Computed values

Calculations on TcMnMg2N4 (P2, monoclinic) with r2SCAN yield a ΔE_f of -0.70 eV/atom. In the lab, Al2Y3 (P42/mnm) shows a formation enthalpy of -234.4 kJ/mol, or -0.4859 eV/atom (Calvet calorimetry). Calculations on Al2Y3 (P4_2/mnm, tetragonal) with r2SCAN yield a ΔE_f of -0.40 eV/atom. With r²SCAN+rVV10, we obtain for K6RbO2 (P-1, triclinic) a ΔE_f of -0.76 eV/atom. With r2SCAN, we obtain for LiPuNS (R-3m) a ΔE_f of -1.66 eV/atom. With r2SCAN, we obtain for Sm2MgGe2 (P4/mbm) a ΔE_f of -0.88 eV/atom. Calculations on Os4LaSb12 (Im-3, cubic) with revTPSS yield a ΔE_f of -0.20 eV/atom. With r2SCAN, we obtain for Au2Pd3Ni (Cmmm, orthorhombic) a ΔE_f of -0.04 eV/atom. Calculations on GaZnBa2 (R3m, rhombohedral) with r²SCAN+rVV10 yield a ΔE_f of -0.33 eV/atom.